| crystal | symmetry | case | theory | average volume per atom [Å^3/atom] | experimental value |
|---|---|---|---|---|---|
| Ba₂BeN₂ | I4/mmm | uniaxial strain ε = +0.75% along [100] | MACE-MPA-0 (machine-learned potential) | 20.6 | - |
| beta-HgS | F4̄3m | - | GGA-PBEsol | 25.5 | volume 25.05 Å³/atom (diffraction) |
| Y2CoPtB | P4/mmm | +3% biaxial strain in the (110) plane | HSE06 hybrid DFT | 19.0 | - |
| Mg3Sb2 | P-3m1 | +1% uniaxial strain along [0001] | DFT-LDA | 25.5 | unstrained Mg3Sb2 (P-3m1): volume 26.18 Å³/atom (diffraction) |
| MgSc₂ZrO₆ | R3 | - | rigid-ion Morse (force field) | 11.8 | - |
| CoIrGe₂ | Pmn2₁ | - | GGA-PBEsol | 14.2 | - |
| HfNb₂Si₂C₅ | P3m1 | - | r²SCAN+D3(BJ)-ATM | 12.9 | - |
| Hg₂Zn₂Se₃Te | P4̄m2 | - | WC | 27.3 | - |